formula  symmetry  case  method  remark  top zone-centre optical mode [cm-1]  experimental value
wurtzite InAs  P63mc  ε = +2% along [11-20], all other strain components zero  PBEsol  without LO-TO splitting  207  InAs (P63mc): highest zone-centre phonon = 217.2 cm⁻¹ (nanostructure, 78 K, Raman scattering)